First-principles data

When Cs₂BaSnTe₄ (P2₁/c) (temperature: 300, mass of: Cs, mass: 39.1) is calculated with Boltzmann equation in PET-MAD, on a structure that the potential relaxed and DFT didn't, with Cs's mass set to 39.1, the average κL at 300 K (MLIP, BTE, one element's mass modified) is 0.30 W m⁻¹ K⁻¹, the largest eigenvalue of the κl tensor at 300 K (Peierls–Boltzmann equation, machine-learned force field, mass of one species rescaled) is 0.31 W m⁻¹ K⁻¹, the smallest eigenvalue of κ_lat (MLIP, phonon BTE, T = 300 K, one element's mass altered) is 0.29 W m⁻¹ K⁻¹, the lattice thermal conductivity anisotropy ratio κ_max/κ_min at 300 K (BTE, machine-learned potential, one element's mass changed) is 1.07, the average κL at 300 K without isotope scattering (MLIP, BTE, one element's mass altered) is 0.30 W m⁻¹ K⁻¹ and the average fractional linewidth Γ/ω at T = 300 K from the ML-potential phonon BTE with a fictitious mass for one atomic species is 4.42 %.
When barium molybdate (P2₁/c) (temperature: 300) is calculated with r2SCAN+U, the lattice thermal conductivity along the c axis at 300 K (BTE, r2SCAN+U) is 0.83 W m⁻¹ K⁻¹.
We ran r2SCAN+U+rVV10 on KMnZrF₇ (C2/m) and found that its V/N is 14.2 A^3/atom.
As measured, CuMg0.5Mn1.5O4 (alloy, spinel, Fd-3m) has a saturation moment per atom of 0.489 μB (4.2 K, treated at 900 C in O2, cooled very slowly). When Cu₂MgMn₃O₈ (R3̄m) is calculated with r2SCAN+U, the maximum local moment m_max is 3.00 Bohr magnetons, the magnetic polarization J is 0.74 T, the abs((N_↑ − N_↓)/(N_↑ + N_↓)) at EF is 100 % and the energy change from FM to the most stable non-FM ordering is 29.3 meV per magnetic atom.
We ran HSE06 hybrid DFT on GaSbS (Pbam) and found that its computed electronic band gap is 1.67 eV.
When an ordered WSe₁.₅S₀.₅(101̄3) slab (P3m1) is calculated with r2SCAN+rVV10 (remark: may be polar), the specific surface energy is 1.23 J m-2.
When ScIrS₃ (R3̄) is calculated with DD-r2SCANH with spin-orbit coupling, the computed electronic band gap is 1.35 eV.
When Cs₂LiTaO₄ (Fddd) is calculated with r2SCANh, the computed lowest direct bandgap is 5.64 eV, the density is 4.98 g/cm^3 and the energy above the convex hull of competing phases is 108 meV atom⁻¹.
When Ti₄VC₅ (I4/m) is calculated with GGA-PBEsol, the magnetic moment per atom is 0.00 Bohr magnetons per atom.
As measured, Ca3V2O8 (R3c) has an optical gap of 3.5 eV (fundamental absorption boundary, optical absorption). When calcium orthovanadate (P2₁/c) is calculated with HSE06 hybrid DFT, the computed electronic band gap is 5.31 eV.
When Sc₄O₃N (Pm3̄m) is calculated with r2SCAN with the coupling to phonons, the electronic heat capacity coefficient γel (r2SCAN functional) is 9.68 mJ/(mol K²).
We ran r2SCAN+U on Cu₂AsO₄ (Pnma) and found that its energy above the convex hull of competing phases is 37 meV atom⁻¹.
We ran r2SCAN+rVV10 on ThBi₂ (P4/nmm) and found that its density is 11.30 g/cm^3, its energy above the convex hull of competing phases is -55 meV atom⁻¹, its cohesive energy of the solid is 4.47 eV atom⁻¹ and its D(EF) is 0.35 per eV per atom.
When CsB2C12 (P6/m) is calculated with r2SCAN, Reuss's bound at 300 K, the r2SCAN Reuss-averaged bulk modulus at 300 K is 23.6 GPa.
Measurements on CaTiO3 (Pnma) find a volume of 11.18 Å³/atom (298 K, diffraction). We ran r2SCANh on calcium titanate (Pbcm) and found that its V/N is 11.1 A^3/atom.
We ran r2SCAN meta-GGA on K₂TlGaSn₄ (Cc) (temperature: 300) and found that its κL along c at 300 K (r2SCAN-BTE) is 0.80 W m⁻¹ K⁻¹.
When V₃Mn₃Si₂ (R32) is calculated with r2SCAN meta-GGA, the bulk modulus is 87 GPa.
When MnFeNi₂B₃ (Pnma) is calculated with r2SCAN meta-GGA, the magnetic moment per atom is 0.00 Bohr magnetons per atom.
When the (11-20) surface of NiCuAl3Ge (R3m) (no spin) is calculated with r2SCAN meta-GGA, the workfunction is 4.51 eV.
Experiment gives SiO2 (amorphous) an electron mass of 0.5 m_e (film, tunnelling effective mass, thermally grown thin oxide, Fowler-Nordheim tunnelling). When silica (P2₁2₁2₁) is calculated with r2SCAN meta-GGA, the m*_DOS,e is 0.56 m_0, the DOS effective mass md* for holes is 7.91 m_0, the closest approach in energy of the next band to the lowest conduction band in the vicinity of the CBM is 0.00 eV, the electron effective mass in the lightest direction is 0.54 m_0, the electron effective mass in the heaviest direction is 0.56 m_0 and the abs(Ec↑ − Ec↓) is 0.00 eV.
We ran r2SCAN meta-GGA on a RbBiF₄(100) slab (Ama2) (remark: perhaps lowered by a distortion) and found that its specific surface energy is 0.27 J m-2.
When Ni₂PdO₄ (Cmmm) is calculated with r2SCAN+U, the bulk modulus is 144 GPa.
We ran r2SCAN+rVV10 on K5Ba2Te3 (R3m) and found that its modulus of rigidity is 3 GPa and its Young's modulus of elasticity is 7 GPa.
When silver antimonate (F4̄3m) is calculated with r2SCAN meta-GGA, the bulk modulus is 150 GPa.